Computed values

* tetragonal Ni2N [P4/mmm]: phonons alone in PBEsol, at 300 K electron MFP at 300 K 2.0 nm
* Tl2FeF5 [P4/mmm]: HSE06 Δn at 193 nm (HSE06 bands) 0.204, HSE06 refractive index at 193 nm 2.41
* Y5AuTe4 [I4/m], (310) surface: r²SCAN surface formation energy 0.6 J/m^2
* Ge5Te6 [R-3m]: Boltzmann equation in r²SCAN+rVV10 (remark: without scattering by electrons; metallic, and in good metals electrons carry most of the heat; the lattice part leaves out scattering by electrons, so may be too high) Wiedemann–Franz estimate of the electron thermal conductivity in r2SCAN at 300 K 6.90 W m⁻¹ K⁻¹, r2SCAN BTE lattice thermal conductivity at 300 K, averaged over x, y and z 1.80 W m⁻¹ K⁻¹, direction-averaged lattice thermal conductivity κL for 20 nm grains at 300 K from dispersion-corrected r2SCAN 1.22 W m⁻¹ K⁻¹
* Zn8TeSe7 [F-43m]: HSE06 volume 24 Å3/atom
* double perovskite Sr2YNbO6, (10-1) slab: r²SCAN surface formation energy 1.2 J/m^2
* monoclinic Rb4V2O7 [C2/m], gap: own, wavelength: 589, thickness: 300: r²SCAN+U with independent particles and r²SCAN+U's gap, where absorption reaches 1 per μm (remark: by direct transitions alone, 0.04 eV above the indirect gap) photon energy at α = 1 × 10⁴ cm⁻¹ 3.98 eV
* monoclinic Zn2SnSiN4 [Pc]: r²SCAN modulus of rigidity (G) 92 GPa, Young's modulus 236 GPa
* tetragonal Zn3BeS4 [I-42m], temperature: 300: Boltzmann equation in r²SCAN κl,avg at T = 300 K (r²SCAN) 18.8 W m⁻¹ K⁻¹, lattice thermal conductivity along the least conductive direction at 300 K (BTE, r2SCAN) 18.46 W m⁻¹ K⁻¹, max-to-min anisotropy ratio of the phonon thermal conductivity at 300 K from r²SCAN BTE calculations 1.06, r2SCAN BTE mode-averaged phonon linewidth normalized by frequency at 300 K 0.75 %, relative coherence contribution to the lattice thermal conductivity at 300 K (BTE, r2SCAN) 0.55 %
* orthorhombic Sc2CrC3 [Pbam], double counting: fixed, kelvin: 600, wavelength: 555: r²SCAN+DMFT at 600 K with a fixed double counting band gap in the paramagnetic state (DMFT optics) 0.0 eV, reflectivity at 555 nm (DMFT) 40 %, α(555 nm) from DMFT 47.7 per μm, conductivity spectral weight from 0 to 0.5 eV in DMFT, normalised to its band-theory value 100 %, α_sol (flat metal surface, DMFT) 51 %, T_vis of a 10 nm metal film from DMFT 37 %
* monoclinic GaAlO3 [C2/m]: HSE06 maximum directional lattice thermal conductivity κ_lat at T = 300 K (BTE with HSE06 force constants) 35.28 W m⁻¹ K⁻¹, increase in lattice thermal conductivity on isotopic purification at 300 K (HSE06) 1.47 %
* HP-Bi2O3: r²SCAN+rVV10 volume 15 Å3/atom; vs experiment: Bi2O3 (P-421c): volume = 16.91 Å³/atom (diffraction)
* triclinic LiCrMo2O8 [P-1]: r²SCAN+U volume 13 Å3/atom
* RaAg2GeS4 [I-42m], (001) surface: r²SCAN+rVV10 surface formation energy 0.5 J/m^2
* triclinic Zn5O2(AsO4)2 [P-1]: r²SCAN+U formation energy -1.6 eV atom⁻¹
* monoclinic Mg3TeSe2 [Cc]: r²SCAN+rVV10 κph,a (300 K, r2SCAN BTE) 10.02 W m⁻¹ K⁻¹, b-axis κl at T = 300 K obtained by solving the BTE with the r²SCAN functional 8.75 W m⁻¹ K⁻¹, lattice thermal conductivity κL in the c direction at 300 K from the phonon BTE with the r2SCAN functional 10.27 W m⁻¹ K⁻¹, phonon mean free path at 50% cumulative lattice thermal conductivity at 300 K (BTE, r2SCAN) 112.7 nm, κL (avg., isotopically pure, 300 K, r2SCAN-BTE) 10.13 W m⁻¹ K⁻¹, four-phonon (4ph) share of scattering among the phonons responsible for heat transport at 300 K from the Peierls–Boltzmann equation in r2SCAN 13.8 %